NaBi3O4Br2 in Amm2
functional: HSE06 hybrid DFT
calculated energy band gap: 3.20 eV

triclinic C2H12Cl2N8O10Sr in P-1
functional: HSE06 hybrid DFT
calculated energy band gap: 6.42 eV

orthorhombic Rb4Cl3F in Cmmm
functional: r²SCAN+rVV10
calculated energy band gap: 5.27 eV

triclinic C16H12N8S2 in P-1
functional: HSE06 hybrid DFT
calculated energy band gap: 2.78 eV

triclinic C11H9N3O in P-1
functional: HSE06 hybrid DFT
calculated energy band gap: 3.49 eV

Ba2Co(AsO4)2 in P-1
functional: HSE06 hybrid DFT
calculated energy band gap: 4.70 eV

ZnAu2GeTe4 in I-42m
functional: r²SCAN+rVV10
calculated energy band gap: 0.00 eV

triclinic C16H17IN2O3 in P-1
functional: HSE06 hybrid DFT
calculated energy band gap: 4.19 eV

monoclinic Ni-Pt compound Ni3Pt2 in P2_1/m
functional: HSE06 hybrid DFT
calculated energy band gap: 0.00 eV

triclinic C16H18S2 in P-1
functional: HSE06 hybrid DFT
calculated energy band gap: 4.17 eV

Cr3V(PO4)6 in P1
functional: HSE06 hybrid DFT
calculated energy band gap: 1.27 eV

monoclinic rubidium copper hafnium selenide (RbCuHfSe3) in P2_1/m
functional: HSE06 hybrid DFT
calculated energy band gap: 1.10 eV
lab value: RbCuHfSe3 (Cmcm): band gap 1.2 eV (powder, diffuse reflectance)